crystal, space group, case, method, remark, result, measured
wurtzite cadmium sulfide, P63mc, under uniaxial strain of +1% in the [11-20] direction, PBE0@PBE, -, theoretical min. direct gap 2.826 eV, unstrained CdS (P63mc): band gap = 2.42 eV (bulk)
In2GaAs3, P3m1, -, LDA, -, V/N 25.8 Å³ per atom, -
osmium sesquisilicide (Os2Si3), P-4c2, -, PET-OMat-S+D3(BJ) (machine-learned potential), -, formation energy -0.48 eV atom⁻¹, Os2Si3 (Pbcn): formation enthalpy = -49.5 kcal/mol (298 K)
arsenic triselenide (As2Se3), C2/m, (100)-plane biaxial strain: +3%, MACE-MPA-0+D3(BJ) (machine-learned potential), -, V/N 25.3 Å³ per atom, unstrained As2Se3 (C2/m): volume = 23.13 Å³/atom (diffraction)
RhAl3, P-6m2, -, PBEsol, -, a-axis lattice constant 2.903 Å; unit-cell parameter c 8.303 Å; ρ 5.037 g cm⁻³; mean nearest-neighbour distance 2.595 Å, -
ordered CoSi0.5Ge0.5, P4/mmm, under uniaxial strain of +2% in the [110] direction, vdW-DF2, -, N(E) within ~0.2 eV of E_F 0.716 states/eV per atom; mean Fermi speed 3.205 10⁵ m/s; spin polarization near E_F -47.08 %; maximum local spin moment 0.612 μB, -
Y2GeSiO7, Cm, "+1.5% (010) biaxial strain, out-of-plane dimension fixed", MACE-MPA-0 (machine-learned potential), -, strain energy 5.801 meV/atom; ⟨σ_∥⟩ (tension positive) 4.302 GPa, -
Na2CuP, Cmcm, under uniaxial strain of +1.2% in the [100] direction, PBEsol, -, a-axis lattice constant 8.735 Å; unit-cell parameter b 6.873 Å; unit-cell parameter c 5.180 Å; ρ 3.001 g cm⁻³; mean nearest-neighbour distance 2.592 Å; shortest center-to-vertex distance in the Na coordination polyhedron 2.967 Å, "Na2CuP (Cmcm): a = 8.67, b = 6.98, c = 5.3 Å (diffraction, on the paper's own axes)"
Ge2BiSbTe5, R3m, (0001)-plane biaxial strain: -1.6%, rev-vdW-DF2, -, strain energy 4.235 meV/atom; ⟨σ_∥⟩ (tension positive) -1.296 GPa, -
WSeTe, -, "sheet, +1% in-plane biaxial strain", PBE0@PBE, doubtful, IP 5.89 eV, -
InF3, Pm-3m, -1.2% biaxial strain in the (001) plane, PBEsol, -, V/N 17.3 Å³ per atom, unstrained InF3 (R-3c): volume = 15.19 Å³/atom (diffraction)
RhCoAs, Pnma, under uniaxial strain of +3.6% in the [010] direction, PBE, -, longest As bond length in the first coordination shell 2.708 Å; mean lateral strain ε_lat -1.194 %, -
zirconium molybdate (ZrMo2O8), P-3m1, -, GW (G₀W₀@PBE), -, theoretical bandgap energy 4.94 eV, -
rock-salt tantalum carbide, -, -, PBE, -, N(E) within ~0.2 eV of E_F 0.312 states/eV per atom; mean Fermi speed 9.639 10⁵ m/s, -
Bi2FeAlO6, R3, +2% biaxial strain in the (0001) plane, PBEsol, not the ground state, maximum local spin moment 3.915 μB; ⟨σ_∥⟩ (tension positive) 6.571 GPa, -
NiAs-type CrSe, P63/mmc, -, PBE, not the ground state, N(E) within ~0.2 eV of E_F 0.539 states/eV per atom; mean Fermi speed 3.376 10⁵ m/s; spin polarization near E_F 39.68 %; maximum local spin moment 3.509 μB, "ordered moment = 2.9 μB (powder, for Cr, in the basal plane, neutron diffraction)"